Calculated properties

SCAN+rVV10 run on Ti₈Mn₃Ag (No. 123) (remark: doubtful: it includes the strain energy of another functional's geometry) finished: ΔEf = -0.10 eV per atom
r2SCAN meta-GGA run on KAlSe₂ (No. 140), -2.4% biaxial strain in the (001) plane finished: strong-absorption onset (α = 10 μm⁻¹) = 4.306 eV, R(589 nm) = 15.97 %, real refractive index (589 nm) = 2.331, imaginary refractive index (589 nm) = 0.000, real refractive index (193 nm) = 2.745, imaginary refractive index (193 nm) = 2.013
r2SCAN meta-GGA run on Zr₂Ti₄FeAs₂ (No. 38), on the lattice of Hf4Zr2FeAs2 finished: average nearest-neighbor distance = 2.687 Å, average distance from the Ti site to its first coordination shell = 3.081 Å
r2SCAN+rVV10 run on Mg₂Ge₅ZnO₈ (No. 99) (remark: doubtful: the gap is so narrow that the bands may be inverted) finished: electron effective mass = 0.45 m0
DFT (PBEsol) run on A15 V3Ir (Pm-3n) finished: cell volume per atom = 13.2 Å³ per atom [measured: volume 13.70 Å³/atom (diffraction)]
PET-OMat-S (machine-learned potential) run on MgHg3S2TeSe (Pm) finished: lowest Γ-point phonon frequency excluding acoustic modes (imaginary reported as negative) = 16.41 cm^-1
r2SCAN meta-GGA run on KMgCuO₂ (No. 13) finished: electron effective mass = 0.91 m0
HSE06 hybrid DFT run on Ga₆P₂AsSb₃ (No. 156) finished: ΔEf = -0.30 eV per atom
evGW@r2SCAN run on YSbCu₂Te₄ (No. 10) finished: strong-absorption onset (α = 10 μm⁻¹) = 2.061 eV, R(589 nm) = 46.53 %, real refractive index (589 nm) = 5.216, imaginary refractive index (589 nm) = 0.614, real refractive index (193 nm) = 1.446, imaginary refractive index (193 nm) = 1.938
SevenNet-0 (machine-learned potential) run on NiAu5Ag2 (I4/mmm) finished: cell volume per atom = 17.2 Å³ per atom
DFT (PBEsol) run on ordered Zn₀.₅Cd₀.₅S₀.₅Te₀.₂₅Se₀.₂₅ (No. 123) finished: DOS near EF (about ±0.2 eV) = 0.279 states/eV per atom
r2SCAN meta-GGA run on Au3PSSe3 (Cm) finished: calculated E_gap = 0.76 eV
r2SCAN meta-GGA run on RhIn₃ (No. 62) finished: calculated E_gap = 0.00 eV
DSH run on KLaO₂ (No. 194), at 10 GPa finished: calculated direct band gap = 6.617 eV
SevenNet-l3i5 (machine-learned potential) run on MgZrPt (No. 189) finished: cell volume per atom = 19.2 Å³ per atom
OFR2 run on AuSn₂Sb₃ (No. 9) finished: DOS near EF (about ±0.4 eV) = 0.190 states/eV per atom
vdW-DF-cx run on Li₂PtIn (No. 216) finished: elastic stiffness constant C44 = 49.15 GPa, ν_VRH = 0.356
r2SCAN meta-GGA run on Hf₂Mn₂N (No. 65), on the lattice of Hf2Ti2N finished: DOS near EF (about ±0.2 eV) = 0.658 states/eV per atom, spin polarisation in the vicinity of the Fermi level = 9.10 %, G_VRH = 68.90 GPa, isotropic Young's modulus in the Voigt–Reuss–Hill (VRH) scheme = 158.8 GPa, largest local magnetic moment (spin contribution) = 3.523 Bohr magnetons, ν_VRH = 0.152
rVV10 run on HfZr2TiTe8 (P2/m), at 4 GPa finished: DOS near EF (about ±0.4 eV) = 0.398 states/eV per atom
PET-OMat-S (machine-learned potential) run on ordered AgAlS₀.₅Te₁.₅ (No. 7), P1 order with 42% unlike pairs finished: isotropic aggregate VS = 1.833 km/s, Debye temperature ΘD from the average sound velocity = 199.6 K
r2SCAN meta-GGA run on V2Ru4ZnSi (P4/nmm) finished: DOS near EF (about ±0.4 eV) = 0.260 states/eV per atom
LAK run on La3FeO6 (Cmc21) finished: largest local magnetic moment (spin contribution) = 3.957 Bohr magnetons
r2SCAN meta-GGA run on Mo2Si (P-62m), on the lattice of Fe2Si finished: average nearest-neighbor distance = 2.337 Å, average distance from the Mo site to its first coordination shell = 2.556 Å
MACE-MPA-0 (machine-learned potential) run on ordered PbHf₀.₅Zr₀.₅O₃ (No. 123) finished: cell volume per atom = 14.6 Å³ per atom
HSE06 hybrid DFT run on MnPd₃Ni₄ (No. 139) finished: calculated E_gap = 0.00 eV
HSE06 hybrid DFT run on LaLuP₂ (No. 123) finished: calculated E_gap = 0.00 eV
DFT (PBEsol) run on Y2Zr2O7 (Fd-3m), +2.4% uniaxial strain along [001] finished: strain energy per atom = 5.846 meV/atom, longitudinal stress in uniaxial tension (+) or compression (−) = 6.170 GPa
DFT-LDA run on LuNiAl2 (Cmcm) finished: DOS near EF (about ±0.2 eV) = 0.425 states/eV per atom
DFT (PBEsol) run on In₂AgP (No. 63) finished: cell volume per atom = 21.3 Å³ per atom
mBEEF run on NiAgCu₆ (No. 10) finished: DOS near EF (about ±0.2 eV) = 0.352 states/eV per atom
r2SCAN meta-GGA run on Hf6CN5 (C2/m) finished: DOS near EF (about ±0.4 eV) = 0.256 states/eV per atom
TPSS run on CoB (No. 62) finished: R(589 nm) = 61.35 %, real refractive index (589 nm) = 2.975, imaginary refractive index (589 nm) = 3.871, real refractive index (193 nm) = 2.120, imaginary refractive index (193 nm) = 1.982